First-principles data

## CrWCN (P3m1)
SevenNet-l3i5 (machine-learned potential) results
c<sub>44</sub>: 66.87 GPa
ν<sub>H</sub>: 0.354
polycrystalline longitudinal sound velocity: 6.943 km s⁻¹
shear sound speed (polycrystalline): 3.301 km s⁻¹
θ<sub>D</sub>^el: 521.7 K

## LiSrTiH6 (F-43m), -3% uniaxial strain along [111], other dimensions held
AM05 results
net spin moment: 0.11 μB/atom

## Co<sub>2</sub>Ni (P4/nmm)
EAM (force field) results
arithmetic mean of the Voigt and Reuss shear moduli: 68.68 GPa
Young's modulus (Voigt–Reuss–Hill average): 182.6 GPa
ν<sub>H</sub>: 0.329
polycrystalline longitudinal sound velocity: 5.527 km s⁻¹
shear sound speed (polycrystalline): 2.790 km s⁻¹
θ<sub>D</sub>^el: 417.8 K

## Co<sub>5</sub>Cu (P-3m1), +1.6% isotropic strain within the (0001) plane
MEAM (force field) results
total energy per atom referenced to zero strain: 5.877 meV/atom
mean in-plane stress σ<sub>∥</sub> (positive = tensile): 5.071 GPa

## Li<sub>7</sub>Mg (P-6m2), +2.4% isotropic strain within the (0001) plane
r2SCAN results
remark: doubtful: the k-mesh, or the interpolation on it, may be too coarse
volume: 21.4 A^3/atom

## Cs4MgAs2Cl12 (R-3m), +1% biaxial strain in the (10-10) plane
PBE+D3(BJ) results
remark: doubtful
hole conductivity effective mass (directional harmonic mean): 1.930 m_0

## Bi<sub>4</sub>GaAlSb<sub>6</sub> (Pm)
PET-OMat-S (machine-learned potential) results
formation energy from the elements: 0.06 eV atom⁻¹

## ordered Cd<sub>0.5</sub>Zn<sub>0.5</sub>Te (P3m1), under uniaxial strain of -1% in the [11-20] direction
bond-order (force field) results
volume: 30.6 A^3/atom

## Fe<sub>2</sub>Co<sub>4</sub>PbSi (R-3m), -1% isotropic strain within the (0001) plane
RPBE results
net spin moment: 1.21 μB/atom

## LHO pyrochlore
PBEsol results
calculated energy gap: 4.32 eV
experimental value: La2Hf2O7 (Fd-3m): band gap = 5.6 eV (film, photoconductivity)

## Y<sub>2</sub>Re<sub>4</sub>SiGeC<sub>2</sub> (Amm2), +0.8% isotropic strain within the (001) plane
CHGNet 0.3.0 (machine-learned potential) results
volume: 16.1 A^3/atom

## hexagonal gadolinium oxysulphide
LAK results
net spin moment: 2.80 μB/atom

## beta-germanium(II) telluride, -1.5% isotropic strain within the (001) plane
PBEsol results
remark: doubtful
total energy per atom referenced to zero strain: 6.618 meV/atom

## orthorhombic Ag<sub>3</sub>Sn, +2.4% isotropic strain within the (001) plane
PBE+D3(BJ) results
remark: doubtful: the k-mesh, or the interpolation on it, may be too coarse
DOS within ~0.2 eV of E<sub>F</sub>: 0.239 states/eV per atom

## TiNbSi<sub>4</sub> (I4/mmm), in the unit cell of ScNbSi<sub>4</sub>
PBEsol results
mean NN distance: 2.588 Å
mean distance between the titanium site and the 8 closest atoms: 2.677 Å

## magnesium metasilicate (C2/m), under uniaxial strain of +2.25% in the [010] direction
r²SCAN+D3(BJ)-ATM results
volume: 10.0 A^3/atom
experimental value: unstrained MgSiO3 (Pbca): volume = 10.43 Å³/atom (diffraction)